DFT results

An isolated sheet of ordered W<sub>0.5</sub>Mo<sub>0.5</sub>S<sub>2</sub> in C2/m (2 ML) was studied in PBE+D3(BJ), where its mean distance to the closest neighbouring atom equals 2.403 Å, its thickness t measured between outermost atomic centres equals 9.219 Å and its mean interlayer distance equals 6.075 Å.

Within PBE+D3(BJ), Bi substituting for Ti in ZrTiS4 in P-3m1 (1 in 4) is found to have a length of lattice vector a of 3.601 Å, a unit cell dimension c of 11.11 Å, an average of the 6 shortest interatomic distances from the doping site of 2.672 Å and a ΔV/V (per-atom volumes) of 4.162 %.

Within r2SCAN+rVV10, an isolated sheet of alpha-tin monoxide in P4/nmm (4 ML) is found to have an ionisation energy of 4.3 eV. As measured, SnO (P4/nmm) has an ionisation energy of 4.65 eV (film, p-type, measured in air, photoelectron spectroscopy in air).

Within HSE06@PBE, the (11-20) surface of MgGeN2 in P3m1 (8.0 Å film) is found to have a calculated lowest direct bandgap of 2.055 eV. Experiment gives MgGeN2 (Pna21) a band gap of 4.28 eV (film, optical transmittance).

Within HSE, the (11-20) surface plane of ordered In<sub>0.5</sub>Ga<sub>0.5</sub>As in P3m1 (film thickness 8.3 Å) is found to have an ionisation energy of 5.5 eV.

The (11-20) surface plane of TiTaC in R3m (film thickness 7.7 Å) was studied in PET-OMat-S (machine-learned potential), where its surface energy σ equals 3.0 J m⁻².

Within GGA-PBEsol, SiGe<sub>2</sub>N<sub>4</sub> in I-42d is found to have a static k value of 11.

Within GGA-PBEsol, the (11-20) surface of hcp Fe in P63/mmc (7.3 Å film) (remark: doubtful) is found to have a mean distance to the closest neighbouring atom of 2.334 Å, a geometric slab thickness excluding atomic radii of 5.905 Å and a shortest interatomic distance of 2.332 Å.

PdNiAl3 in P3m1 was studied in LDA, where its bulk modulus K equals 149 GPa.

Within r²SCAN, the (010) surface plane of NiCuAl in Cm (film thickness 8.2 Å) is found to have an electronic DOS in a window of about ±0.2 eV centered on the Fermi energy of 0.538 states/eV per atom.

The (010) surface plane of LiC in Immm (film thickness 21.7 Å) was studied in HSE06@PBE, where its electron affinity χ equals 3.2 eV.

Within PBE0@PBE, the (10-10) surface plane of PbCa<sub>2</sub>F<sub>6</sub> in P-3m1 (film thickness 6.8 Å) is found to have a calculated lowest direct bandgap of 7.172 eV.

Within GGA-PBEsol, a niobium substitutional on tantalum (Nb<sub>Ta</sub>) in YTaW<sub>4</sub> in F-43m (1 of 4 replaced) is found to have an energy of substitution of 0.0 eV.

Within LDA, Si substituting for In (next to 1 S and 3 Te) in In2Te2S in Cm (1 in 12) is found to have an electronic DOS in a window of about ±0.4 eV centered on the Fermi energy of 0.203 states/eV per atom.

An arsenic substitutional on selenium (As<sub>Se</sub>) (site 4 of 4) in NbWMo<sub>2</sub>Se<sub>8</sub> in P-6m2 (1 of 24 replaced) was studied in rev-vdW-DF2, where its energy of substitution equals 1.5 eV.

Within r²SCAN, BiCu in P6<sub>3</sub>/mmc is found to have a length of lattice vector a of 4.363 Å and a unit cell dimension c of 5.161 Å.

The (010) surface of orthorhombic PtSi in Pnma (7.3 Å film) was studied in optB86b-vdW, where its calculated band gap E<sub>g</sub> equals 0.0 eV. In experiments on bulk PtSi (B31, Pnma), the band gap is 0 eV (a metal, no gap).

Within LDA, Cu<sub>2</sub>In<sub>2</sub>SSe<sub>3</sub> in C2 is found to have a bulk modulus K of 73 GPa.

Mg<sub>6</sub>SeTe<sub>5</sub> in P3m1 was studied in MACE-MPA-0 (machine-learned potential), where its Hill shear modulus equals 12.39 GPa, its Young's modulus (Voigt–Reuss–Hill average) equals 33.37 GPa, its single-crystal elastic constant C11 equals 53.54 GPa, its single-crystal elastic constant C12 equals 29.69 GPa, its single-crystal elastic constant C13 equals 24.26 GPa and its single-crystal elastic constant C33 equals 62.45 GPa.

The (010) surface plane of In<sub>2</sub>GaP<sub>2</sub>As in Imm2 (film thickness 18.4 Å) was studied in HSE06@PBE, where its electron affinity χ equals 3.9 eV.

B20 nickel monosilicide in P2<sub>1</sub>3 was studied in optB86b-vdW (remark: doubtful: it includes the strain energy of another functional's geometry), where its formation energy per atom equals -0.4 eV/atom. In the lab, NiSi (Pnma) shows a formation enthalpy of -0.446 eV/atom (298 K).

The (110) surface plane of rutile-type silica (film thickness 12.0 Å) was studied in SevenNet-0 (machine-learned potential), where its surface energy σ equals 1.1 J m⁻². When SiO2 (amorphous) is measured, the mean surface energy is 0.259 J/m² (296 K, heat of solution).

Within GGA-PBE, the (0001) surface plane of lithium bismuthide in P6<sub>3</sub>/mmc (film thickness 4.3 Å) is found to have a calculated band gap E<sub>g</sub> of 0.9 eV. Experiment gives bulk Li3Bi (Fm-3m) a band gap of 0.7 eV (thermal gap).

Within MACE-MPA-0 (machine-learned potential), the (100) surface plane of Zr<sub>2</sub>PbSi in Pmn2<sub>1</sub> (film thickness 8.0 Å) is found to have a surface energy σ of 1.3 J m⁻².